Computed values

| compound | space group | case | theory | remark | result | observed |
|---|---|---|---|---|---|---|
| CuPt-ordered InGaP2 | R3m | - | DD-r²SCANH with spin-orbit coupling | - | calculated band gap Eg 1.55 eV | band gap = 1.85 eV (CuPt-ordered, 298 K, ordered alloy, smallest gap observed) |
| ferroelectric orthorhombic ZrO2 | - | - | DFT (r2SCAN) | - | V/N 11.4 Å3/atom | volume = 11.28 Å³/atom (diffraction) |
| orthorhombic MnPt6Zn5 | Cmmm, orthorhombic | - | DFT (r2SCAN) | - | largest local moment 4.05 Bohr magnetons; μ_0M_s 0.00 T; abs((N_↑ − N_↓)/(N_↑ + N_↓)) at EF 0.00 %; FM stabilisation energy against the most favourable competing order -10 meV per magnetic atom | - |
| AgZn3InS5 | P21 | - | DFT (r2SCAN) | - | calculated band gap Eg 1.69 eV | - |
| triclinic SrSnGeO5 | P-1, triclinic | - | DFT (r2SCAN) | - | enthalpy of formation -2.29 eV atom⁻¹ | - |
| (010)-oriented orthorhombic Sc2AgTe surface | Cmcm, orthorhombic | - | DFT (r2SCAN) | - | workfunction 3.81 eV | - |
| cubic ThCu4Au | F-43m, cubic | - | DFT (r2SCAN) | - | specific surface energy of the easiest face in its most favourable termination 1.45 J/m^2; work function of the most stable termination of the lowest-energy surface 2.78 eV | - |
| (111)-oriented HfNiSn half-Heusler surface | - | NSP calculation | DFT (r2SCAN) | - | surface energy σ 1.96 J/m^2 | - |
| MgTiN2 | R-3m | - | the Wannier-Mott model (on r²SCAN's masses and permittivity) | by the Wannier-Mott model | calculated excitonic binding energy entering the optical bandgap 0.04 eV | - |
| HfTe3 | P21/m | compare: mixture | LDA against the same mixture relaxed again | - | ΔE_LDA vs. competing-phase mixture -20 meV atom⁻¹ | - |
| tetragonal ordered Ge0.75Si0.25 | P-4m2, tetragonal | indium substitutional on germanium (In_{Ge}) | the study of a defect (r²SCAN, against HSE06's band edges) | - | defect formation energy (DFE) with EF at the center of the band gap, under defect-favoring growth conditions 0.59 eV; ΔHf of the defect at EF = E_VBM + Eg/2 on its energetically preferred site, in its most favorable growth limit 0.59 eV | - |
| CdZn4S5 | I-4 | - | r²SCAN+rVV10 | - | bulk modulus 77 GPa | - |
| rhombohedral Sc6MoO12 | R-3, rhombohedral | - | an optimally tuned hybrid (PBE-based) | - | optimally tuned short-range exact-exchange fraction 26.2 %; Wannier spread Ω of the orbital used for tuning 1.11 Å² | - |
| monoclinic SrMg6Ga2 | C2/m, monoclinic | hydrogen interstitial (H_{i}) | DFT (r2SCAN) | - | single-atom hydrogen binding energy in the host 0.27 eV; partial atomic volume of a single added H atom 3.2 Å^3; ΔM_tot of the cell on adding one H atom 0.00 Bohr magnetons | - |
| tetragonal Ta5Ga2Si | I4/mcm, tetragonal | - | DFT (r2SCAN) | - | enthalpy of formation -0.44 eV atom⁻¹ | - |
| (331)-oriented cubic ZrB12 surface | Fm-3m, cubic | - | r²SCAN+rVV10 | - | surface energy σ 3.13 J/m^2 | - |